- ilmenite-type LiNbO3 (R-3), Ta substituting for Li, 1 in 8: DFT-HSE06 calculated max. energy gap near EF 3.188 eV, calculated ε(lowest unoccupied) − ε(highest occupied) 1.400 eV [experiment: undoped LiNbO3 (R3c): optical gap 3.9 eV (single crystal)]
- orthorhombic Cu2 S4 Si1 Zn1 (Pmn2_1), silver at the copper position (Ag_Cu), 1 out of 8: DFT (LDA) calculated max. energy gap near EF 1.186 eV, calculated ε(lowest unoccupied) − ε(highest occupied) 1.186 eV [experiment: undoped Cu2 S4 Si1 Zn1 (orthorhombic, wurtzite-derived, Pmn21): band gap 3.04 eV]
- orthorhombic Cu1 O3 Si1 (Pmma), tin at the silicon position (Sn_Si), with 12.5% tin: rVV10 (remark: not the ground state) calculated max. energy gap near EF 0.296 eV, calculated ε(lowest unoccupied) − ε(highest occupied) 0.296 eV [experiment: undoped Cu1 O3 Si1 (dehydrated dioptase, R-3): band gap 3.52 eV (powder, 300 K, UV-VIS reflectance)]
- rocksalt AlN: DFT-PBEsol calculated max. energy gap near EF 4.445 eV, calculated ε(lowest unoccupied) − ε(highest occupied) 4.445 eV [experiment: AlN (2H, P63mc): band gap 6.2 eV (direct)]
- hexagonal In2 P2 Ra1 (P6_3/mmc): CAM-B3LYP calculated max. energy gap near EF 2.675 eV, calculated ε(lowest unoccupied) − ε(highest occupied) 2.675 eV
- monoclinic As2 B4 P1 Sb1 (Cm), neutral antisite phosphorus on the antimony sublattice (P_Sb), 48-atom host supercell: RS-DDH calculated max. energy gap near EF 1.428 eV, calculated ε(lowest unoccupied) − ε(highest occupied) 1.428 eV
- trigonal Cs1 Ge1 I1 O6 (P312), neutral interstitial fluorine atom (F_i), 27-atom host supercell: BLYP calculated max. energy gap near EF 2.474 eV, calculated ε(lowest unoccupied) − ε(highest occupied) 0.000 eV
- Ba2CuGe2O7 (P-421m): HISS (remark: doubtful) calculated max. energy gap near EF 4.815 eV
- monoclinic Mn1 O4 Pd1 (C2/m): r²SCAN+rVV10 (remark: not the ground state) calculated max. energy gap near EF 1.302 eV, calculated ε(lowest unoccupied) − ε(highest occupied) 1.302 eV
- monoclinic Co2 Ge3 O8 (C2/m), tin at the germanium position (Sn_Ge) (site 2 of 2), 1 out of 6: HISS calculated max. energy gap near EF 4.886 eV, calculated ε(lowest unoccupied) − ε(highest occupied) 4.886 eV, cell spin magnetic moment 12 μ_B, largest atomic spin magnetic moment 2.679 μ_B
- tetragonal Br1 Cl2 Mn1 Rb1 (I4/mcm), neutral bromine-site vacancy (V_Br), 30-atom host supercell: SOGGA calculated max. energy gap near EF 2.067 eV, calculated ε(lowest unoccupied) − ε(highest occupied) 0.000 eV
- cubic Co1 H6 K1 Rb2 (Fm-3m): DFT-HSE06 calculated max. energy gap near EF 4.431 eV, calculated ε(lowest unoccupied) − ε(highest occupied) 4.431 eV
- monoclinic F4 Mn1 Rb2 (C2/m): PBEsol+U calculated max. energy gap near EF 3.629 eV, calculated ε(lowest unoccupied) − ε(highest occupied) 3.629 eV
- CdHg2ZnTe4 (R3m): DFT-HSE06 calculated max. energy gap near EF 0.573 eV, calculated ε(lowest unoccupied) − ε(highest occupied) 0.573 eV
- rhombohedral Bi1 O6 Y3 (R-3): PBE0-1/3 calculated max. energy gap near EF 5.134 eV, calculated ε(lowest unoccupied) − ε(highest occupied) 5.134 eV
- cubic Au1 Ba2 O6 Y1 (Fm-3m), neutral oxygen-site vacancy (V_O), 40-atom host supercell: DD-RSH-CAM calculated max. energy gap near EF 3.585 eV, calculated ε(lowest unoccupied) − ε(highest occupied) 3.585 eV